| Crystal | Symmetry | System | Functional | Remark | Result | experimental value |
|---|---|---|---|---|---|---|
| ScCuGa2 | R-3m | - | PET-MAD-S 1.6 (machine-learned potential) | - | volume 16.9 Å³/atom | - |
| IrPt3Rh4 | #166 | at 3 GPa | optB88-vdW | - | volume 14.7 Å³/atom | - |
| In5AlAs3Bi3 | #156 | - | r²SCAN+rVV10 | - | theoretical band gap 0.00 eV | - |
| Mo2VC | #194 | - | HSE06 | - | theoretical band gap 0.00 eV | - |
| Cd3ZnTe3S | #25 | -2% uniaxial strain along [001] | DD-RSH-CAM+SOC | - | theoretical band gap 1.44 eV | - |
| Ta5TiCN5 | P3m1 | - | HSE06 | - | volume 10.6 Å³/atom | - |
| Ga2Si2O7 | C2/m | - | HSE06 | - | formation energy -2.46 eV/atom | - |
| HfPbO4 | #109 | - | HSE06 | - | theoretical band gap 2.37 eV | - |
| LuInN2 | #141 | - | PBEsol | - | formation energy -0.88 eV/atom | - |
| AuCuHgSnS4 | #82 | - | LDA (VWN) | - | theoretical band gap 0.00 eV | - |
| SrCdS2O8 | #148 | - | r²SCAN+D4 | without LO-TO splitting | highest zone-center phonon 1176 cm-1 | - |
| WC | #11 | - | HSE06 | - | density of states within about 0.4 eV of the Fermi level 0.339 states/eV per atom | - |
| SiO2 | #33 | - | HSE06 | doubtful: it includes the strain energy of another functional's geometry | formation energy -2.98 eV/atom | SiO2 (P3121): formation enthalpy = -910.9 kJ/mol (298 K, Kubaschewski thermochemical tables) |
| Pt2Pd | #69 | - | OFR2 | - | density of states within about 0.4 eV of the Fermi level 1.546 states/eV per atom | - |
| LiBeP | F-43m | - | PBEsol | - | theoretical smallest direct gap 2.719 eV | - |
| Ti2TaGe | #225 | - | MS-B86bl | - | formation energy -0.28 eV/atom | - |
| YNb2B6 | #191 | - | r2SCAN | - | density of states within about 0.2 eV of the Fermi level 0.229 states/eV per atom | - |
| ordered Mg0.75Zn0.25Cl2 | #5 | - | PBEsol | doubtful | lattice constant a 8.321 Å; lattice constant b 10.08 Å; lattice constant c 8.351 Å | - |
| ZnCdHgSe2Te | Cm | - | HSE06 | - | theoretical band gap 0.35 eV | - |
| ScIrGa2 | #63 | +3% uniaxial strain along [010] | PBEsol | - | lowest optical phonon at the zone centre (negative if imaginary) 56.89 cm⁻¹ | - |
| Ge5SSeTe3 | Cm | +1% biaxial strain in the (001) plane | r2SCAN | - | energy relative to the unstrained cell 0.832 meV/atom; mean in-plane stress, positive in tension 0.514 GPa | - |
| Sc3SnTe2 | Immm | - | HSE06 | - | bulk modulus 67 GPa | - |
| LaTi2Ga2 | I4/mmm | on the lattice of LaSc2Ga2 | r²SCAN+rVV10 | - | density of states within about 0.2 eV of the Fermi level 0.883 states/eV per atom; spin polarisation near the Fermi level 11.73 %; largest spin moment on one atom 1.008 μB | - |
| Ag2ZnSiSTe3 | #8 | - | PBEsol | - | theoretical band gap 0.16 eV | - |